Calculated properties

Formula; Space group; System; Functional; Remark; Result; observed
layered perovskite Sr2RuO4; I4/mmm; Sc substituting for Sr, 1 in 10; r2SCAN+rVV10; -; substitution energy E_sub -0.49 eV; -
Sr6ZnIn; C2/m; Y substituting for Sr (12-fold site), 1 in 24; DFT-PBEsol; -; N(E) within ~0.4 eV of E_F 1.022 states/eV per atom; -
ZrMo2B4(010) surface; No. 71; film 8.2 angstroms in thickness; r2SCAN+D3(BJ)-ATM; -; work function 4.52 eV; -
AlGaN2; No. 8; -; DFT-HSE06; -; calculated electronic band gap 4.10 eV; -
MgPbSnSe3; No. 156; -; DFT-HSE06; -; atomic volume 25.7 Å3/atom; -
Ti3TaGe2Si6; C222; -; HSE12s; -; N(E) within ~0.4 eV of E_F 0.220 states/eV per atom; -
YH2Cl; P6/mmm; (11-20) surface, 3.8 Å film; DFT (LDA); -; IP 6.03 eV; -
palladium silicide; No. 157; Sb atom occupying a Pd lattice site (Sb_Pd) (4-fold site), 1-in-18 replacement; r2SCAN-L; doubtful: it includes the strain energy of another functional's geometry; substitution energy E_sub 3.56 eV; -
Ag4In4Se5S3; No. 1; -; DFT-HSE06; -; "ρ 5.325 g/cc; ⟨d_NN⟩ 2.538 Å; lattice constant a 6.929 Å; lattice parameter b 7.280 Å; unit cell dimension c 8.543 Å; mean S–neighbor distance (4 nearest neighbors) 2.531 Å"; -
Ta4PtNi(101) surface; No. 124; film 5.9 angstroms in thickness; BEEF-vdW; -; N(E) within ~0.2 eV of E_F 1.118 states/eV per atom; -
Hf2TiNi(110) surface; No. 123; film 8.8 angstroms in thickness; r2SCAN+rVV10; -; N(E) within ~0.2 eV of E_F 1.161 states/eV per atom; -
TaNb5P6; No. 5; neutral P vacancy (V_P) (site 2 of 4), pure-element reservoirs, 36-atom supercell; DFT-PBEsol; doubtful; formation energy 4.36 eV; -
TiRhCu4; F-43m; Sc substituting for Ti, 1 in 4; DFT-r2SCAN; -; "lattice constant a 6.724 Å; average distance from the dopant site to its 16 nearest neighbors 2.847 Å; volume change per atom 1.379 %"; -
LaPtAuSi2(100) surface; No. 129; film 12.9 angstroms in thickness; optB86b-vdW; -; N(E) within ~0.2 eV of E_F 0.497 states/eV per atom; -
HfVS4; No. 164; Bi atom occupying a Hf lattice site (Bi_Hf), 1-in-6 replacement; PET-OMat-S (machine-learned potential); doubtful: it includes the strain energy of another functional's geometry; substitution energy E_sub 5.46 eV; -
BaScCuS3; No. 63; As atom occupying a S lattice site (As_S) (6-fold site), 1-in-18 replacement; DFT-r2SCAN; -; "lattice constant a 3.896 Å; lattice parameter b 13.51 Å; unit cell dimension c 9.837 Å; mean dopant–nearest-neighbour distance 2.358 Å; volume change per atom 0.680 %"; -
Ag3Al(100) surface; No. 12; film 6.0 angstroms in thickness; PET-OMAD-S (machine-learned potential); -; surface energy per unit area 1.22 J/m2; -
Rh2PdSb; I4/mmm; -; HSE12s; -; N(E) within ~0.4 eV of E_F 0.668 states/eV per atom; -
IrSn4(010) surface; No. 68; film 17.2 angstroms in thickness; vdW-DF-cx; -; calculated electronic band gap 0.00 eV; bulk IrSn4 (I41/acd): band gap 0 eV (a metal, no gap)
Ga2GeSe; I-42d; (110) surface, 10.1 Å film; PET-OMAD-S (machine-learned potential); -; surface energy per unit area 0.58 J/m2; -
TiTaW; No. 156; -; DFT (LDA); -; "N(E) within ~0.2 eV of E_F 1.157 states/eV per atom; Fermi-surface average of v_F 3.253 10⁵ m/s"; -
Sr2Cu2HfSe5; No. 12; -; optPBE-vdW; doubtful: it includes the strain energy of another functional's geometry; ΔE_f -1.29 eV per atom; -
AuCu4(110) surface; No. 139; film 5.8 angstroms in thickness; DFT (LDA); -; work function 5.23 eV; -
CoS2; Pa-3; (001) surface, 5.4 Å film; DFT-PBEsol; -; total magnetic moment per atom 0.33 μB per atom; -
TiPd4Ni3Ge4; No. 111; -; DFT-PBEsol; -; "shear sound speed (polycrystalline) 1.203 km/s; θ_D^el 169.6 K"; -
Zr6AlGaN2; No. 38; -; DFT-r2SCAN; -; mean Ga–neighbor distance (8 nearest neighbors) 2.881 Å; -
Pd12Ag3Cu; P4/mmm; neutral Pd-on-Ag antisite (site 1 of 2), 32-atom cell; DFT (LDA); -; N(E) within ~0.4 eV of E_F 1.183 states/eV per atom; -
Ga4Al4TeSe7; P3m1; Zn substituting for Ga (site 2 of 4), 1 in 16; DFT (LDA); doubtful; "cell spin magnetic moment 0.476 Bohr magnetons; largest single-site spin moment (m_max) 0.071 Bohr magnetons"; -
M-YTaO4; C2/c; C substituting for O (3-fold site), 6.25% C; DFT-HSE06; -; "lattice constant a 7.050 Å; lattice parameter b 11.01 Å; unit cell dimension c 5.072 Å; mean dopant–nearest-neighbour distance 2.107 Å; volume change per atom 0.866 %"; -
Y2OS2(001) surface; No. 14; film 13.4 angstroms in thickness; GAM; doubtful: it includes the strain energy of another functional's geometry; surface energy per unit area 0.65 J/m2; -
ScIrRh6; No. 225; -; OFR2; -; N(E) within ~0.4 eV of E_F 0.914 states/eV per atom; -
L12 TaRh3; -; -; MS1; -; atomic volume 14.3 Å3/atom; volume 14.38 Å³/atom (diffraction)